1. InP, under biaxial strain of -1.2% in the (110) plane: PET-MAD-S 1.6 (machine-learned potential) average volume per atom 25 Å3/atom; vs experiment: unstrained InP (F-43m): volume 25.03 Å³/atom (diffraction)
2. 1T-VTe₂ [No. 164], +1% [0001] uniaxial strain: DFT-LDA average volume per atom 24 Å3/atom; vs experiment: unstrained VTe2 (C2/m): volume 24.47 Å³/atom (diffraction)
3. ordered Ga₀.₂Al₀.₈P₀.₆As₀.₄ [No. 44], under biaxial strain of +2% in the (001) plane: GFN1-xTB (tight binding) average volume per atom 22 Å3/atom
4. VNCl [No. 65]: DFT (PBE) average volume per atom 14 Å3/atom
5. Cs2InCoF6 [Fm-3m]: PET-OMat-S (machine-learned potential) average volume per atom 18 Å3/atom
6. HfTi₂V₃N₆ [No. 12], -2% [001] uniaxial strain: r2SCAN meta-GGA average volume per atom 9 Å3/atom
7. ZrHfS4 [R-3m]: PET-OMat-S (machine-learned potential) average volume per atom 19 Å3/atom
8. GePbCSn [No. 115], under biaxial strain of -0.8% in the (001) plane: PET-OMAD-S (machine-learned potential) average volume per atom 23 Å3/atom
9. Li₄FeF₇ [No. 216]: PBE+U average volume per atom 12 Å3/atom
10. ordered Cd₀.₆₂₅Mg₀.₃₇₅S₀.₈₇₅Se₀.₁₂₅ [No. 160]: DFT (PBE) average volume per atom 25 Å3/atom
11. VTi₃Si₄ [No. 47], under biaxial strain of +0.5% in the (001) plane: DFT (PBEsol) average volume per atom 14 Å3/atom
12. ordered Ge₁.₅Si₁.₅N₄ [No. 166]: DFT (PBEsol) average volume per atom 9 Å3/atom